Computed values

Tl5Se2Br in I4/mcm by r2SCAN+rVV10 -> atomic volume 30.0 Å^3/atom
Na4SiO4 in C2/c by r2SCAN -> atomic volume 12.8 Å^3/atom; vs experiment: Na4SiO4 (P-1): volume 12.71 Å³/atom (diffraction)
Si2B2O7 in C2 by r2SCAN -> atomic volume 11.2 Å^3/atom
BaSi3O7 in C2 by r2SCAN -> atomic volume 13.9 Å^3/atom
PdRe2O8 in C2/m by r2SCAN+rVV10 -> atomic volume 15.4 Å^3/atom
Pb2NiTeO6 in R-3 by r2SCAN+U -> atomic volume 12.7 Å^3/atom
monoclinic Ag3VO4 by r2SCAN -> atomic volume 14.4 Å^3/atom; vs experiment: volume 14.58 Å³/atom (100 K, diffraction)
CaF2 in Pnma by HSE06 -> atomic volume 12.6 Å^3/atom; vs experiment: CaF2 (Fm-3m): volume 13.59 Å³/atom (298 K, diffraction)
KPbF3 in R3c by r2SCAN -> atomic volume 19.2 Å^3/atom
NiRuGa2 in Fm-3m by r2SCAN -> atomic volume 12.8 Å^3/atom
Zr2Ni2Sn in P4/mbm by r2SCAN -> atomic volume 17.1 Å^3/atom; vs experiment: volume 17.05 Å³/atom (diffraction)
CaCu3Pt4O12 in Im-3 by r2SCAN -> atomic volume 10.6 Å^3/atom; vs experiment: volume 10.50 Å³/atom (diffraction)
Na2BaTiSe4 in Fddd by PBE -> atomic volume 29.5 Å^3/atom
MoSBr in P-1 by r2SCAN+rVV10 -> atomic volume 21.1 Å^3/atom
PtSBr2 in P-4m2 by PBE -> atomic volume 36.1 Å^3/atom
double perovskite Ca3OsO6 by r2SCAN -> atomic volume 12.7 Å^3/atom
TlSbF4 in Cmc2_1 by r2SCAN+rVV10 -> atomic volume 19.8 Å^3/atom; vs experiment: TlSbF4 (P21/c): volume 18.04 Å³/atom (diffraction)
Li3BaCuSe3 in R3m by r2SCAN+rVV10 -> atomic volume 21.3 Å^3/atom
YAsOCl in P-3m1 by r2SCAN+rVV10 -> atomic volume 21.2 Å^3/atom
Mn3CoRh2As3 in Amm2 by r2SCAN -> atomic volume 14.4 Å^3/atom
CaNb3O6 in P-62m by r2SCAN -> atomic volume 13.5 Å^3/atom
Mo3SiO8 in P3m1 by r2SCAN -> atomic volume 9.8 Å^3/atom
Cs5Nb2S4Br9 in Immm by PBE -> atomic volume 37.1 Å^3/atom
Rb5Ni2Pd3F15 in P6_3/mmc by r2SCAN+U -> atomic volume 15.4 Å^3/atom
Bi2Ir3AsS3 in C2 by r2SCAN+D4 -> atomic volume 19.2 Å^3/atom
Na8Pd9Pb3 in C2/m by r2SCAN -> atomic volume 21.9 Å^3/atom
NaU2O2Br6 in Immm by r2SCAN+rVV10 -> atomic volume 28.8 Å^3/atom
(SOCl2)2(Cl2) in P-1 by r2SCAN+D4 -> atomic volume 26.1 Å^3/atom
SmPt2O4 in I4_1/a by PBE -> atomic volume 12.8 Å^3/atom
AcCuSn in P42mc by r2SCAN -> atomic volume 27.4 Å^3/atom
Rb2CuAuI6 in C2/m by HSEsol -> atomic volume 39.5 Å^3/atom
orthorhombic BaI2 by PBE -> atomic volume 44.0 Å^3/atom; vs experiment: volume 42.18 Å³/atom (diffraction)